antifluorite K<sub>2</sub>Se [Fm-3m], at 1 GPa
functional: PBEsol
shear modulus (Hill average): 8.82 GPa
Young's modulus (Hill average): 23.34 GPa
elastic constant C11: 34.97 GPa
elastic constant C12: 15.41 GPa
elastic constant C44: 8.24 GPa

vacancy-ordered double perovskite SnCs<sub>2</sub>Cl<sub>6</sub>
functional: PBEsol
shear modulus (Hill average): 6.15 GPa
Young's modulus (Hill average): 15.57 GPa
elastic constant C11: 17.32 GPa
elastic constant C12: 7.97 GPa
elastic constant C44: 7.39 GPa
Poisson's ratio (Hill average): 0.266

sulvanite NbCu<sub>3</sub>S<sub>4</sub>
functional: PET-OMAD-S (machine-learned potential)
shear modulus (Hill average): 25.60 GPa
Young's modulus (Hill average): 64.13 GPa
elastic constant C11: 97.11 GPa
elastic constant C12: 16.26 GPa
elastic constant C44: 18.69 GPa
Poisson's ratio (Hill average): 0.253

GaN, -1.6% biaxial strain parallel to (11-20)
functional: PBEsol
shear modulus (Hill average): 106.7 GPa
Young's modulus (Hill average): 273.4 GPa
energy relative to the unstrained cell: 7.868 meV/atom
Poisson's ratio (Hill average): 0.281
longitudinal speed of sound in a polycrystal: 7.491 km/s
lab value: unstrained GaN (P63mc): shear modulus = 120 GPa (isotropic average), Young's modulus = 308 GPa (single crystal), longitudinal speed of sound = 7.8 km/s (from the single-crystal elastic constants); unstrained GaN (wurtzite, P63mc): Poisson's ratio = 0.23